Q: What does DFT (PBEsol) give for lanthanum oxyselenide (La₂O₂Se) (space group P-3m1, #164) ((10-10) in-plane biaxial strain of +1%)?
A: The length of lattice vector c is 7.164 angstrom, the mass density is 6.351 g/cc, the average distance from each atom to its closest neighbor is 2.543 angstrom, the shortest bond length from Se to its first coordination sphere is 3.107 angstrom, the maximum first-shell bond length around selenium is 3.126 angstrom and the ε_⊥ (normal to the (10-10) plane) is -0.887 %.
In the lab, unstrained La2O2Se (P-3m1) shows a = 4.07, c = 7.124 Å (diffraction).

Task: estimate the PBE+D3(BJ) result for hafnium pentatelluride (HfTe₅) (space group Cmcm, #63).
Answer: a-axis length 3.956 angstrom, length of lattice vector b 14.26 angstrom, length of lattice vector c 13.49 angstrom, mass density 7.127 g/cc, average distance from each atom to its closest neighbor 2.889 angstrom and shortest bond length from Te to its first coordination sphere 2.796 angstrom
In the lab, it shows a = 3.964, b = 14.443, c = 13.684 Å (10 K, powder diffraction, on the paper's own axes) and a density of 6.806 g/cm³ (298 K, pycnometry).

Task: estimate the DFT (PBE) result for a two-dimensional crystal of CdSn₃O₄ (remark: doubtful).
Answer: CBM depth below vacuum 3.45 eV

Q: What does DFT (PBEsol) give for HfNbCN (space group R3m)?
A: The enthalpy of formation is -1.23 eV/atom.

Task: estimate the DFT (PBEsol) result for YInGaSb3 (space group C2/m).
Answer: volume per atom 25.8 Å³/atom

Task: estimate the rev-vdW-DF2 result for CuMoP₂S₆ (space group C2, #5) (remark: doubtful: the gap is so narrow that the bands may be inverted).
Answer: m_e* 0.95 m_0

Q: What does DFT (PBEsol) give for ZrCr₂MoN₄ (space group P3m1, #156) (remark: not the ground state)?
A: The mean density of states in a window of roughly ±0.2 eV centred on E_F is 0.641 states/eV per atom, the spin polarisation in the vicinity of the Fermi level is 24.11 % and the maximum spin magnetic moment on a single atom is 1.667 Bohr magnetons.

Q: What does DFT (PBEsol) give for tetragonal perovskite lead titanate (remark: doubtful)?
A: The m_e* is 0.80 m_0.